Calculations on SnMoS<sub>2</sub>Se<sub>2</sub> (P-6m2, no. 187) (ε<sub>biax</sub> = +3% in the (0001) plane, all other strains zero) with SCAN yield a computed VBM–CBM gap of 0.00 eV.
With HSE06@PBE, we obtain for SnSi<sub>2</sub>O<sub>6</sub> (C2, no. 5) a computed VBM–CBM gap of 5.23 eV.
With DFT (LDA), we obtain for NaSmS<sub>2</sub> (R-3m, no. 166) a computed VBM–CBM gap of 0.00 eV.
With DFT-PBEsol, we obtain for V3Fe (Fm-3m) a computed VBM–CBM gap of 0.00 eV.
With DFT-PBEsol, we obtain for HgCdSeTe (Pmm2, no. 25) (under biaxial strain of -1.5% in the (010) plane) a computed VBM–CBM gap of 0.00 eV.
With PBE0, we obtain for ordered Ti<sub>0.5</sub>Hf<sub>0.5</sub>O<sub>2</sub> (Cmmm, no. 65) (lattice parameters set to SnHfO<sub>4</sub> values) a computed VBM–CBM gap of 4.11 eV. When Ti0.5Hf0.5O2 (orthorhombic, Pbcn) is measured, the optical gap is 3.42 eV (film, as deposited, indirect allowed transition, XPS Hf:Ti 0.48:0.52, optical absorption).
Calculations on AgCu (P3m1, no. 156) (under biaxial strain of -2.25% in the (11-20) plane) with DFT (LDA) yield a computed VBM–CBM gap of 0.00 eV.
With GW (G₀W₀@PBE), we obtain for lonsdaleite (C) (P63/mmc) (-1% biaxial strain in the (0001) plane) a computed VBM–CBM gap of 4.35 eV. In experiments on unstrained C (phase not stated), the band gap is 5.5 eV (indirect).
With r2SCAN+rVV10, we obtain for tellurium-I a computed VBM–CBM gap of 0.31 eV. Experiment gives it a band gap of 0.33 eV.
With PBE+SOC, we obtain for Ni<sub>2</sub>PI (Cm, no. 8) (under biaxial strain of +3.6% in the (001) plane) a computed VBM–CBM gap of 0.00 eV.
With DFT-HSE06, we obtain for PbRu<sub>2</sub>SnO<sub>6</sub> (P4/mmm, no. 123) a computed VBM–CBM gap of 0.00 eV.
Calculations on HfSnO4 (P-3m1) with DFT (LDA) yield a computed VBM–CBM gap of 2.14 eV.
Calculations on ZrPtSi (F-43m, no. 216) with DFT-PBEsol yield a computed VBM–CBM gap of 1.39 eV.
Calculations on Hg3SO6 (P3121) (+2.4% biaxial strain in the (0001) plane) with rev-vdW-DF2 yield a computed VBM–CBM gap of 0.27 eV.
With HSE06@PBE, we obtain for Ba2BiTaS6 (Fm-3m) (at 8 GPa) a computed VBM–CBM gap of 1.45 eV.
Calculations on silicon dioxide (P1, no. 1) (under biaxial strain of +0.5% in the (001) plane) with HSE06@PBE yield a computed VBM–CBM gap of 7.48 eV. When unstrained SiO2 (quartz, P3121) is measured, the band gap is 9.0 eV (approximate).